Computed values

cubic europium(II) fluoride by B3LYP (remark: without LO-TO splitting) => top optical phonon 274 cm⁻¹
rutile zinc fluoride (space group P42/mnm, no. 136) by PET-MAD, harmonic, on a structure that the potential relaxed and DFT didn't (remark: without LO-TO splitting) => top optical phonon 522 cm⁻¹ [experimental value: highest zone-centre phonon = 522 cm⁻¹ (polarized Raman scattering at room temperature)]
trigonal calcium hydroxide (space group P-3m1, no. 164) by B3LYP (remark: without LO-TO splitting) => top optical phonon 3832 cm⁻¹ [experimental value: highest zone-centre phonon = 3620 cm⁻¹ (Raman spectroscopy)]
Ti2AlC MAX phase (space group P63/mmc) by PET-OMAD, harmonic, on a structure that the potential relaxed and DFT didn't (remark: without LO-TO splitting) => top optical phonon 660 cm⁻¹
Nb2CAs MAX phase (space group P63/mmc, no. 194) by BLYP (remark: without LO-TO splitting) => top optical phonon 553 cm⁻¹
ilmenite-type nickel titanate by rVV10 (remark: without LO-TO splitting) => top optical phonon 650 cm⁻¹ [experimental value: highest zone-centre phonon = 705 cm⁻¹ (powder, Raman spectroscopy)]
tenorite (cupric oxide) by r²SCAN+rVV10 (remark: without LO-TO splitting) => top optical phonon 622 cm⁻¹ [experimental value: highest zone-centre phonon = 625 cm⁻¹ (monoclinic (tenorite), powder, 300 K, Raman spectroscopy)]
TbMnO3 (space group Pnma) by B3LYP (remark: without LO-TO splitting) => top optical phonon 658 cm⁻¹ [experimental value: highest zone-centre phonon = 612.2 cm⁻¹ (powder, polarized micro-Raman at room temperature)]
1T-TiSe2 (space group P-3m1) by r²SCAN-L (remark: without LO-TO splitting) => top optical phonon 292 cm⁻¹
RbFeMo2O8 (space group P-3m1) by AM05 (remark: without LO-TO splitting) => top optical phonon 946 cm⁻¹
FeSb2O4 (space group P42/mbc) by DFT (PBE) (remark: without LO-TO splitting) => top optical phonon 677 cm⁻¹ [experimental value: highest zone-centre phonon = 709 cm⁻¹ (polarised Raman)]
T′-Nd2CuO4 (space group I4/mmm) by DFT (r2SCAN) (remark: without LO-TO splitting) => top optical phonon 513 cm⁻¹ [experimental value: highest zone-centre phonon = 511 cm⁻¹ (tetragonal T' structure, single crystal, infrared reflectivity)]
KI (space group Fm-3m) by B3LYP (remark: without LO-TO splitting) => top optical phonon 83 cm⁻¹ [experimental value: KI (Fm-3m): highest zone-centre phonon = 101 cm⁻¹ (film, far-infrared transmission)]
cubic spinel cadmium chromite by AM05 (remark: without LO-TO splitting) => top optical phonon 656 cm⁻¹ [experimental value: highest zone-centre phonon = 647 cm⁻¹ (cubic spinel, single crystal, 290 K, Raman scattering)]
zincblende silicon carbide by DFT (r2SCAN) (remark: without LO-TO splitting) => top optical phonon 799 cm⁻¹ [experimental value: highest zone-centre phonon = 797.5 cm⁻¹ (3C (zinc blende), 292 K, FTIR reflectance)]
vacancy-ordered double perovskite cesium tin(IV) iodide by MS2 (remark: without LO-TO splitting) => top optical phonon 162 cm⁻¹
zincblende aluminum phosphide by RPBE (remark: without LO-TO splitting) => top optical phonon 420 cm⁻¹ [experimental value: zone-centre TO phonon = 13.2 THz, or 440.3 cm⁻¹]
cubic zinc selenide by AM05 (remark: without LO-TO splitting) => top optical phonon 205 cm⁻¹ [experimental value: highest zone-centre phonon = 205 cm⁻¹ (zinc blende, powder, 300 K, Raman scattering)]
rocksalt europium telluride (space group Fm-3m, no. 225) by r²SCAN+rVV10 (remark: without LO-TO splitting) => top optical phonon 116 cm⁻¹ [experimental value: EuTe (Fm-3m): highest zone-centre phonon = 109.5 cm⁻¹ (film, 5 K, far-infrared transmission)]
rutile MgF2 (space group P42/mnm) by revPBE+D3 (remark: without LO-TO splitting) => top optical phonon 503 cm⁻¹ [experimental value: highest zone-centre phonon = 515 cm⁻¹ (polarized Raman scattering at room temperature)]
tetragonal manganese(II,III) oxide (space group I41/amd, no. 141) by DFT (PBEsol) (remark: without LO-TO splitting) => top optical phonon 599 cm⁻¹ [experimental value: highest zone-centre phonon = 660 cm⁻¹ (tetragonal spinel, single crystal, 300 K, Raman scattering)]
alpha-chromia by r²SCAN+D4 (remark: without LO-TO splitting) => top optical phonon 680 cm⁻¹
zincblende indium phosphide (space group F-43m, no. 216) by HSEsol (remark: without LO-TO splitting) => top optical phonon 308 cm⁻¹ [experimental value: highest zone-centre phonon = 305 cm⁻¹ (zinc blende, single crystal, 300 K, Raman scattering)]
wurtzite ZnO (space group P63mc) by BEEF-vdW (remark: without LO-TO splitting) => top optical phonon 506 cm⁻¹ [experimental value: highest zone-centre phonon = 552 cm⁻¹ (the silent B1 mode, at 10 K, by inelastic neutron scattering, on a single crystal)]
3R-copper indium oxide by DFT-LDA (remark: without LO-TO splitting) => top optical phonon 682 cm⁻¹ [experimental value: highest zone-centre phonon = 678 cm⁻¹ (3-layer polytype, powder, Raman)]
cubic cadmium fluoride by optB86b-vdW (remark: without LO-TO splitting) => top optical phonon 302 cm⁻¹ [experimental value: highest zone-centre phonon = 315 cm⁻¹ (300 K, Raman scattering)]
galena (PbS) (space group Fm-3m) by PET-MAD, harmonic, on a structure that the potential relaxed and DFT didn't (remark: without LO-TO splitting) => top optical phonon 74 cm⁻¹ [experimental value: highest zone-centre phonon = 65 cm⁻¹ (at 300 K)]
titanium aluminum carbide 312 MAX phase by optB88-vdW (remark: without LO-TO splitting) => top optical phonon 655 cm⁻¹ [experimental value: highest zone-centre phonon = 663 cm⁻¹ (by Raman scattering)]
ZB indium arsenide by PET-MAD, harmonic, on a structure that the potential relaxed and DFT didn't (remark: without LO-TO splitting) => top optical phonon 207 cm⁻¹ [experimental value: highest zone-centre phonon = 214.8 cm⁻¹]
Ti3GeC2 (space group P63/mmc) by LAK (remark: without LO-TO splitting) => top optical phonon 672 cm⁻¹ [experimental value: highest zone-centre phonon = 664 cm⁻¹ (highest Raman-active mode, A1g, Raman spectroscopy)]
antifluorite magnesium silicide by r²SCAN0 (remark: without LO-TO splitting) => top optical phonon 288 cm⁻¹ [experimental value: highest zone-centre phonon = 266.9 cm⁻¹ (300 K, infrared-active TO mode)]
beta-manganese sulfide (space group F-43m, no. 216) by BLYP (remark: without LO-TO splitting) => top optical phonon 262 cm⁻¹ [experimental value: MnS (rock salt, Fm-3m): highest zone-centre phonon = 185 cm⁻¹ (infrared reflectance)]